Crystal	Symmetry	System	Method	Remark	Result	expt.
γ-InSe	-	-	revPBE	it relaxed far from the starting structure	lattice parameter a 4.132 Å; c lattice constant 33.887 Å	a = 4.02, c = 25.05 Å (rhombohedral)
2H-MoSe2	-	using the r2SCAN-rVV10 relaxed structure	G0W0 from r2SCAN, plus r2SCAN's shift by spin-orbit coupling	-	calculated E_g^dir 1.71 eV	smallest direct gap = 1.42 eV (bulk)
Ti2GaN	P63/mmc	-	LAK	-	lattice parameter a 3.021 Å; c lattice constant 13.418 Å	a = 3 Å (hexagonal)
Tl2Te	C2/c, monoclinic	-	rev-vdW-DF2	-	atomic volume 33.8 Å^3/atom	volume = 32.68 Å³/atom (293 K, diffraction)
W3Al2O12	Pbcn, orthorhombic	-	PET-OMat, harmonic, on a structure that the potential relaxed and DFT didn't	without LO-TO splitting	ω_max(Γ) 998 cm^-1	-
hexagonal MnYO3	P63cm, hexagonal	-	r2SCAN+U	-	magnetic moment per atom 0.27 μ_B/atom	MnYO3 (hexagonal, P63cm): saturation moment per atom = 0.04 μB (in a saturating field, average per Mn over oxygen-deficient strained film on Al2O3 with coexisting ferromagnetic and antiferromagnetic regions, SQUID magnetometry)
CuSe3Br	Pmna, orthorhombic	-	optB88-vdW	-	E_form -0.14 eV per atom	-
YLiF4	I41/a, tetragonal	-	RPBE	-	incompressibility 69 GPa	bulk modulus = 81 GPa
SnNb2C MAX phase	P63/mmc, hexagonal	-	BEEF-vdW	-	incompressibility 158 GPa	bulk modulus = 180 GPa (MAX phase)
stibnite Sb2S3	-	-	PBE+D3	-	maximum phonon frequency at Γ with the non-analytical term correction 325 cm^-1	-
B1 PbS	-	-	DFT-HSE06	-	atomic volume 26.5 Å^3/atom	volume = 25.86 Å³/atom (120 K, diffraction)
ordered chalcopyrite SnZnP2	-	-	RPBE	of the electrons alone, at long wavelengths	RI 3.51; linear birefringence 0.0151	-